Computed values

Q: What does r2SCAN+rVV10 give for K4La3US8 (R-3m)?
A: The electric field gradient Vzz at La is 5.92 ×10²¹ V/m², the ηQ(La) is 0.13, the magnitude of e²qQ/h at the La site is 29.5 MHz and the frequency of the uppermost La NQR line is 6.31 MHz.

Task: estimate the r2SCAN meta-GGA result for calcium carbonate (Pnma).
Answer: electric field gradient Vzz at Ca 2.81 ×10²¹ V/m², ηQ(Ca) 0.67, magnitude of e²qQ/h at the Ca site 2.77 MHz, frequency of the uppermost Ca NQR line 0.565 MHz, electric field gradient Vzz at C 3.24 ×10²¹ V/m² and ηQ(C) 0.08
Experiment gives it a quadrupole coupling of 0.25 MHz (for Ca, give or take 0.05, for ⁴³Ca, by solid-state nuclear magnetic resonance, on powdered pearl and coral).

Task: estimate the r2SCAN meta-GGA result for K2Ga2O(BO3)2 (P321).
Answer: electric field gradient Vzz at B 2.63 ×10²¹ V/m², ηQ(B) 0.01, magnitude of e²qQ/h at the B site 2.58 MHz and frequency of the uppermost B NQR line 1.29 MHz

Task: estimate the r2SCAN meta-GGA result for ThRhAl (P-62m).
Answer: electric field gradient Vzz at Th 32.1 ×10²¹ V/m², ηQ(Th) 0.66, magnitude of e²qQ/h at the Th site 2417 MHz, frequency of the uppermost Th NQR line 676 MHz, electric field gradient Vzz at Al -1.64 ×10²¹ V/m² and ηQ(Al) 0.68